Calculated properties

## GaAlNP (Pmm2, #25), (001)-plane biaxial strain: +2%
SevenNet-l3i5 (machine-learned potential) results
volume: 15 Å³ per atom

## NiCu (Cmmm, #65)
DFT (LDA) results
volume: 10 Å³ per atom

## Sn₃Ge₂SiN₈ (Pm, #6), [100] axis strained uniaxially by +0.75%
DFT-PBE results
volume: 14 Å³ per atom

## HfVNb₂N₄ (P2/m, #10), (100)-plane biaxial strain: -0.8%
DFT (LDA) results
volume: 10 Å³ per atom

## SnSb (Pmna, #53), (001)-plane biaxial strain: -2%
DFT-PBE results
volume: 29 Å³ per atom
observed: unstrained SnSb (Fm-3m): volume 28.79 Å³/atom (diffraction)

## rhombohedral CrCl₃
r2SCAN+rVV10 results
volume: 22 Å³ per atom
observed: CrCl3 (P3212): volume 22.60 Å³/atom (diffraction)

## NbC (P6₃/mmc, #194)
DFT-PBEsol results
volume: 11 Å³ per atom
observed: NbC (Fm-3m): volume 11.16 Å³/atom (diffraction)

## InAlSe₃ (P6₃/mmc, #194)
DFT-PBE results
volume: 25 Å³ per atom

## SiGe (Pmna, #53), (001)-plane biaxial strain: -3%
DFT-r2SCAN results
volume: 21 Å³ per atom

## InAl3As4 (P2/m), at 2.5 GPa
rev-vdW-DF2 results
volume: 20 Å³ per atom

## HfTiO₄ (P2₁/m, #11), (010)-plane biaxial strain: -1.2%
DFT-PBE results
volume: 12 Å³ per atom

## PbGeO3 (Pm-3m), -1% uniaxial strain along [001]
DFT-PBEsol results
volume: 11 Å³ per atom
observed: unstrained PbGeO3 (R-3): volume 17.08 Å³/atom (293 K, diffraction)

## GaAlP2 (P3m1), -2.4% biaxial strain in the (11-20) plane
DFT-PBE results
volume: 20 Å³ per atom

## InGaP2 (P3m1), -1% uniaxial strain along [0001]
GFN1-xTB (tight binding) results
volume: 24 Å³ per atom

## MnC₂O₆ (P2₁/c, #14), spin polarisation off
PBE+D3(BJ) results
volume: 14 Å³ per atom
observed: MnC2O6 (C2/c): volume 14.68 Å³/atom (diffraction)

## SnCdGe₂P₄ (Cm, #8)
DFT-PBEsol results
volume: 22 Å³ per atom